Computed values

PBEsol gives an ultrathin sheet of BiSbSe3 (biaxial strain ε∥ = +1%) an avg. NN distance rNN of 2.853 angstrom, a vertical height h between the lowest and highest atoms of 6.844 angstrom, a minimum first-shell coordination distance d_min of Sb of 2.797 angstrom and a distance from antimony to the furthest atom in its first coordination sphere of 2.984 angstrom.
HSE06@PBE gives GaN5O14 (I-4) (+3% biaxial strain in the (001) plane) a calculated minimum direct band gap of 3.831 eV.
HSE06@PBE predicts that ordered Mg0.5Zn0.5O (No. 156) (ε_biax = -3% in the (0001) plane) has a calculated VBM–CBM gap of 3.6 eV. Experiment gives Mg0.5Zn0.5O (alloy, P63mc) a band gap of 4.5 eV (film).
PBE predicts that In2B3PSb4 (No. 160) has an electronic density of states near the Fermi level (within about 0.2 eV) of 0.351 states/eV per atom.
PBE predicts that ordered Zr0.375Ti0.625Si (No. 25) has an a-axis length of 3.716 angstrom, a lattice constant b of 7.567 angstrom, a unit-cell parameter c of 9.188 angstrom, a calculated density of 4.741 g/cc, an avg. NN distance rNN of 2.653 angstrom and a minimum first-shell coordination distance d_min of Si of 2.600 angstrom.
LDA predicts that the Ru-Co-Ni compound RuCoNi2 (No. 12) (same cell size and shape as FeCoNi2) has an average Fermi velocity of 2.369 10⁵ m/s.
PBE predicts that the niobium molybdenum nitride Nb5MoN6 (No. 38) has an electronic density of states near the Fermi level (within about 0.4 eV) of 0.224 states/eV per atom.
PBE gives the lithium tantalum oxide Li3TaO4 (No. 31) (remark: doubtful) a hole effective mass (harmonic mean over directions) of 3.229 mₑ.
PBEsol predicts that trirutile MgTa2O6 has a volume of 11 Å3/atom. As measured, it has a volume of 11.38 Å³/atom (diffraction).
PET-OMat-S (machine-learned potential) gives In3GaP4 (P-43m) (-1.2% uniaxial strain along [110]) a frequency of the lowest Γ-point optical mode (negative values denote imaginary frequencies) of 63.50 1/cm.
PBEsol gives rock-salt ScP a volume of 18 Å3/atom. Measurements on it find a volume of 18.74 Å³/atom (diffraction).
HSE06@PBE gives Ca2BiNbO6 (Pmm2) a calculated VBM–CBM gap of 2.6 eV.
MACE-MPA-0 (machine-learned potential) predicts that the iridium oxide Ir3O8 (No. 65) (remark: without LO-TO splitting) has a highest phonon wavenumber at q = 0 (without LO–TO splitting) of 783 1/cm.
GW (G0W0@PBE) gives 2H-SnS2 (No. 164) ((0001) biaxial strain, ε∥ = -3.6%, ε⊥ = 0) a calculated VBM–CBM gap of 2.1 eV. Experiment gives unstrained SnS2 (berndtite, P-3m1) a band gap of 2.1 eV.
PET-OMat-S (machine-learned potential) predicts that the scandium ruthenium carbide Sc3RuC4 (No. 71) has a volume of 12 Å3/atom. Experimentally, it has a volume of 11.51 Å³/atom (293 K, diffraction).
TPSS gives Ti4NbC2N3 (No. 160) (remark: doubtful: it includes the strain energy of another functional's geometry) a formation enthalpy of -1.4 eV atom⁻¹.
PBE predicts that ordered AlP0.2As0.8 (No. 160) (ε_biax = +3% in the (0001) plane) has an out-of-plane strain normal to (0001) of -1.391 %.
LDA predicts that ordered MoS1.75Se0.25 (No. 8) (remark: doubtful) has an electron band mass of 0.63 mₑ.
RPBE gives B2 RuAl (Pm-3m) an electronic density of states near the Fermi level (within about 0.2 eV) of 0.827 states/eV per atom and an average Fermi velocity of 5.343 10⁵ m/s.
optB88-vdW gives the tantalum indium selenide TaInSe2 (No. 187) a calculated VBM–CBM gap of 0.0 eV.
PBE predicts that ε-In2S3 has a volume of 23 Å3/atom. In the lab, it shows a volume of 21.83 Å³/atom (diffraction).
B3LYP predicts that beta-Mn2V2O7 (No. 12) (ε_biax = +3% in the (100) plane) has a maximum local spin moment of 4.448 μ_B. As measured, unstrained Mn2V2O7 (alpha, triclinic, P-1) has an ordered moment of 5.19 μB (single crystal, for Mn, 4 K, single-crystal neutron diffraction refinement).
PBE0@PBE predicts that the tin iodide SnI2 (No. 62) has a calculated VBM–CBM gap of 3.1 eV. Experiment gives SnI2 (C2/m) a band gap of 2.4 eV.
PBE predicts that antifluorite Na2O has a Voigt-Reuss-Hill Poisson ratio ν_VRH of 0.227, a polycrystalline longitudinal sound velocity of 6.006 km/s, a transverse acoustic velocity vT in polycrystalline form of 3.568 km/s and a Debye temperature derived from elastic moduli of 480.1 K.